Formula & Space group & System & Functional & Result & experiment \\
\hline
Cs2PbO3 & Cmcm & - & DFT-HSE06 & computed band gap 2.92 eV & - \\
fluorite-type NbH2 & Fm-3m, no. 225 & - & DFT-r2SCAN & volume 7.8 Å³ per atom & volume 7.92 Å³/atom (diffraction) \\
KGaGe & P63/mmc & - & r2SCAN+rVV10 & formation energy -0.28 eV per atom & - \\
tetragonal Pt5InSi & P4/mmm, no. 123 & (1 1 2) slab & DFT-r2SCAN & surface energy 1.64 J/m² & - \\